NdMn$_{2}$Si$_{2}$ (space group I4/mmm, no. 139), +1.5% [110] uniaxial strain | DFT (PBEsol) | N(E) within ~0.2 eV of E$_{F}$: 1.565 states/eV per atom | spin polarisation of the electronic states near the Fermi level: 53.27 % | highest spin magnetic moment among all atomic sites: 2.865 μ_B | E(ε) − E(0): 2.005 meV atom⁻¹ | uniaxial stress (tension positive): 2.942 GPa [measured: unstrained NdMn2Si2 (I4/mmm): ordered moment = 2.83 μB (for Nd, 1.6 K, neutron diffraction)]